Simulation summary

[r²SCAN] PdFrSe2 (Cmcm) (remark: without LO-TO splitting): highest-frequency Γ mode without LO–TO splitting = 265 cm-1
[r²SCAN] InBNP (R3m) (remark: doubtful: the gap is so narrow that the bands may be inverted): hole effective mass (harmonic mean over directions) = 0.238 m_e
[SCAN] cubic double perovskite WZnBa2O6: calculated VBM–CBM gap = 3.38 eV
[MS-B86bl] TiSi5C6 (P3m1): mean atomic volume = 10.9 Å³ per atom
[r²SCAN] NbHfN (Cmmm): mean atomic volume = 14.5 Å³ per atom
[LDA] BaSi2 (P6_3/mmc): density of states N(E) averaged over approximately EF ± 0.4 eV = 0.337 states/eV per atom
[EAM (force field)] Pd2Pt (Cmcm) (remark: without LO-TO splitting): highest-frequency Γ mode without LO–TO splitting = 209 cm-1
[LDA] W2Ru2CN (I-4m2): density of states N(E) averaged over approximately EF ± 0.2 eV = 0.869 states/eV per atom
[PBEsol+SOC] Co2ZrP2 (I4/mmm): density of states N(E) averaged over approximately EF ± 0.2 eV = 0.484 states/eV per atom, largest atomic spin magnetic moment = 0.499 μB, maximum absolute m_orb over all atomic sites = 0.019 μB
[HSE] orthorhombic TaLaO4: mean atomic volume = 13.7 Å³ per atom [experiment: volume = 13.61 Å³/atom (diffraction)]
[vdW-DF3-opt2] Hf2B (R-3m): mean atomic volume = 16.0 Å³ per atom
[r²SCAN] wurtzite GaN (P63mc), +2.4% uniaxial strain along [1-100]: lattice parameter a = 3.241 Å, lattice parameter c = 5.172 Å, volumetric mass density = 6.006 g cm⁻³, average nearest-neighbour interatomic distance = 1.957 Å, shortest N nearest-neighbour distance = 1.957 Å, maximum first-shell N–neighbour separation r_max = 1.967 Å [experiment: unstrained GaN (hexagonal, P63mc): a = 3.19, c = 5.177 Å (polycrystal, powder X-ray diffraction); unstrained GaN (wurtzite, P63mc): density = 6.085 g/cm³]
[GGA-PBEsol] Mg2CdZnS4 (I-42m): incompressibility = 63 GPa
[HSE] TiHf2NbC4 (Pmm2): density of states N(E) averaged over approximately EF ± 0.2 eV = 0.169 states/eV per atom
[r²SCAN] PdAu2Zn2 (R-3m), at 6 GPa: mean atomic volume = 14.9 Å³ per atom
[r²SCAN] LiTaO3 (Pm-3m): mean electronic dielectric constant ε∞ = 4.686, static refractive index n(0) averaged over directions = 2.165, refractive index difference ne − no = 0.000 [experiment: LiTaO3 (R3c): electronic permittivity = 4.527 (single crystal, along c, 300 K, polarized infrared reflectivity), refractive index = 2.18, size of the birefringence = 0.002 (stoichiometric composition)]
[r²SCAN] TlP (I4/m), under 1 GPa: lowest zone-center optical phonon frequency (negative if imaginary) = 26.90 cm-1
[r²SCAN] NbLuSe4 (C2/c) (remark: doubtful: the gap is so narrow that the bands may be crossed or inverted): calculated min. direct gap = 0.327 eV
[PET-OMat-S (machine-learned potential)] TaAgO3 (R-3c): mean atomic volume = 12.4 Å³ per atom [experiment: TaAgO3 (R3c): volume = 12.10 Å³/atom (diffraction)]
[GGA-PBEsol] PdNiV4 (P2/m): mean atomic volume = 12.7 Å³ per atom
[GGA-PBEsol] ordered Ge0.625Si0.375 (R3m), +2.4% strain along [11-20], no Poisson relaxation: lowest zone-center optical phonon frequency (negative if imaginary) = 56.61 cm-1
[HSE] Pt5Nb (P2/m): density of states N(E) averaged over approximately EF ± 0.4 eV = 0.586 states/eV per atom
[r²SCAN] MgHg2PbS4 (I-4): heat of formation = -0.62 eV per atom
[MACE-MPA-0 (machine-learned potential)] CsRbThSnS4 (P2/m): heat of formation = -1.37 eV per atom
[PET-MAD-S 1.6 (machine-learned potential)] In2SnS (R-3m): incompressibility = 45 GPa
[LDA] SnSiSe4 (I-4): calculated min. direct gap = 1.544 eV
[GGA-PBEsol] wurtzite CdS (P63mc), -2.25% uniaxial strain along [1-100]: mean atomic volume = 24.5 Å³ per atom [experiment: unstrained CdS (P63mc): volume = 25.12 Å³/atom (diffraction)]
[r²SCAN+rVV10] ordered Ta0.2Nb0.8 (R-3m), cell parameters taken from TaMo4: density of states N(E) averaged over approximately EF ± 0.2 eV = 1.184 states/eV per atom
[HSE12s] ZnCo2ZrHf (Imm2), uniaxial strain ε = +2.25% along [010]: calculated VBM–CBM gap = 0.00 eV
[r²SCAN] La3As2Bi (P-3m1): density of states N(E) averaged over approximately EF ± 0.2 eV = 0.105 states/eV per atom
[OFR2] ZnPtMg2Sr (I4mm): mean atomic volume = 22.2 Å³ per atom
[OFR2] Li2InGaTe4 (I-42m): mean atomic volume = 30.3 Å³ per atom